Calculated properties

| Crystal | Space group | System | Functional | Remark | Result | lab value |
|---|---|---|---|---|---|---|
| IrTe2 | Pa-3 | +1.5% uniaxial strain along [111] | DFT-PBE | - | density of states within about 0.4 eV of the Fermi level 0.672 states/eV per atom; energy relative to the unstrained cell 1.981 meV/atom; uniaxial stress, positive in tension 1.817 GPa | - |
| B2 W₀.₅Mo₀.₅ | #221 | - | DFT-r2SCAN | - | density of states within about 0.2 eV of the Fermi level 0.468 states/eV per atom; mean Fermi velocity 6.553 10⁵ m/s | - |
| SnSi₅C₆ | #5 | at 15 GPa | GLLB-SC | - | electron effective mass 0.30 m_e | - |
| MoWSTe₃ | #44 | -2% biaxial strain in the (010) plane | DFT (LDA) | - | energy relative to the unstrained cell 11.24 meV/atom; mean in-plane stress, positive in tension -4.098 GPa | - |
| Cu3In2AlO6 | C2/m | - | MACE-MPA-0 (machine-learned potential) | without LO-TO splitting | highest zone-center phonon 680 cm-1 | - |
| cubic SrTiO3 | Pm-3m | at 7.5 GPa | DFT-PBEsol | - | electron effective mass 0.51 m_e | SrTiO3 (Pm-3m): electron mass 1.8 mₑ (roughly, a density-of-states mass, at light doping, below 9 K, from the electronic specific heat, on Nb-doped single crystals) |
| Al₆Pt₃Ni | #156 | - | DFT-PBE | - | density of states within about 0.2 eV of the Fermi level 0.191 states/eV per atom | - |
| ZnHgSSe | #156 | +0.8% biaxial strain in the (0001) plane | DFT (LDA) | - | energy relative to the unstrained cell 0.965 meV/atom; mean in-plane stress, positive in tension 0.830 GPa | - |
| VTiO₄ | #119 | -3.6% uniaxial strain along [001], other dimensions held | DFT-PBE | - | magnetic moment 0.16 μB/atom | - |
| wurtzite tin monocarbide | - | started as wurtzite | r²SCAN+rVV10 | - | theoretical band gap 1.19 eV | - |
| Al₆GaPAs₆ | #8 | - | PET-MAD-S 1.6 (machine-learned potential) | - | volume 22.6 Å³/atom | - |
| lanthanum oxide chloride | #129 | - | PBE+D3(BJ) | - | theoretical band gap 4.04 eV | - |
| Pb₂CGe | #115 | - | PET-OMat-S (machine-learned potential) | - | shear modulus (Hill average) 18.21 GPa; Young's modulus (Hill average) 49.02 GPa; elastic constant C11 70.36 GPa; elastic constant C12 46.90 GPa; elastic constant C13 44.83 GPa; elastic constant C33 65.51 GPa | - |
| ZnIn2Se4 | Ama2 | - | PBE+D3(BJ) | - | volume 27.1 Å³/atom | ZnIn2Se4 (I-4): volume 26.60 Å³/atom (diffraction) |
| Li₆SbBi | #166 | +1% biaxial strain in the (0001) plane | DFT-PBEsol | - | lowest optical phonon at the zone centre (negative if imaginary) 55.36 cm⁻¹ | - |
| Al₃GaInP₅ | #44 | +2.4% biaxial strain in the (010) plane | DFT-PBEsol | - | electron effective mass 0.36 m_e | - |